According to PBEsol, FeB-type zirconium monosilicide has a density of 5.722 g/cm³, a mean distance to the nearest neighbour of 2.588 Å, a lattice constant a of 6.948 Å, a lattice constant b of 3.774 Å, a lattice constant c of 5.281 Å and a mean distance from the Zr site to its 7 nearest neighbours of 2.769 Å. As measured, it has a density of 5.56 g/cm³ (B27 orthorhombic) and a = 6.993, b = 3.784, c = 5.3 Å (powder, Debye-Scherrer XRD, on the paper's own axes).

According to PBE, monoclinic ZnCdSn<sub>2</sub>O<sub>6</sub> (Cm, No. 8) (under uniaxial strain of -0.75% in the [001] direction) has a volume of 14.1 Å³ per atom.